Within r2SCAN, GaAlNP (space group P222₁) is found to have a volume per atom of 15.1 Å³/atom.
The (010) facet of lautite (CuAsS) (5.6 Å thick) was studied in PBE+D3(BJ), where its IP equals 4.94 eV.
In experiments on CsICl2 (R-3m), the formation enthalpy is -511 kJ/mol (powder, reaction calorimetry with aqueous silver nitrate). Within PBEsol, CsICl₂ (space group R3̄m) is found to have an E_f of -1.27 eV atom⁻¹.
Cs₂SiCl₂F₄ (space group I4/mmm) was studied in LDA, where its electron band mass equals 0.48 m_e.